Computed values

When InGa2Sb3 (No. 44) (biaxial ε∥ = +1%, (001) plane) is calculated with PET-MAD-S 1.6 (machine-learned potential), the mean atomic volume is 31.2 Å^3/atom.
When CaPbTi2O6 (No. 123) (under 2 GPa) is calculated with DFT (PBEsol), the mean atomic volume is 11.6 Å^3/atom.
We ran WC on ordered AlP0.75As0.25 (No. 6) (biaxial ε∥ = +1.5%, (100) plane) and found that its computed smallest valence-to-conduction band gap at the same k-point is 1.258 eV.
When ordered Ta0.5Nb0.5Al3 (No. 12) (under 8 GPa) is calculated with DFT (PBEsol), the mean atomic volume is 14.8 Å^3/atom.
We ran DFT (r2SCAN) on TaNb2C3 (C2/m) (C2/m order) and found that its density of states N(E) averaged over approximately EF ± 0.4 eV is 0.342 states/eV per atom.
We ran PBEsol+D3 on Rb2SiF6 (No. 225) and found that its average electron effective mass is 0.51 m_e.
We ran DFT (PBEsol) on hcp Hf (No. 194) (remark: without LO-TO splitting) and found that its ω_max(Γ) is 105 cm^-1.
We ran EAM (force field) on MgCu2 (No. 227) (under 5 GPa) (remark: without LO-TO splitting) and found that its ω_max(Γ) is 313 cm^-1.
When wurtzite BAs (P63mc) is calculated with GFN1-xTB (tight binding), the mean atomic volume is 13.1 Å^3/atom. In experiments on BAs (F-43m), the volume is 13.63 Å³/atom (diffraction).
When ordered InAs0.75P0.25 (No. 215) (biaxial ε∥ = +2.4%, (001) plane) is calculated with PBE+D3(BJ) (remark: doubtful: differences from other cells or methods may come from unequal k-meshes, smearings or other settings; without LO-TO splitting), the ω_max(Γ) is 287 cm^-1.
We ran r2SCAN+rVV10 on HfO2 (No. 60) and found that its average electron effective mass is 0.99 m_e.
We ran PBE+D3(BJ) on CrVS4 (No. 10) (biaxial ε∥ = -1%, (001) plane) and found that its mean atomic volume is 15.9 Å^3/atom.
We ran DFT (PBEsol) on Pt3Ni5Ge3Si5 (Pm) and found that its density of states N(E) averaged over approximately EF ± 0.4 eV is 0.305 states/eV per atom.
We ran SevenNet-l3i5 (machine-learned potential) on BaPbRu2O6 (No. 121) and found that its formation energy from the elements is -1.31 eV per atom.
When ZnGeN2 (P21/c) is calculated with PET-OMat-S (machine-learned potential), the total energy with respect to the Pna21 structure is 69.98 meV atom⁻¹.
When SnS (Cmce) is calculated with r2SCAN+rVV10, the average electron effective mass is 0.27 m_e. As measured, SnS (orthorhombic, Pnma) has an electron mass of 0.45 m_e (density-of-states).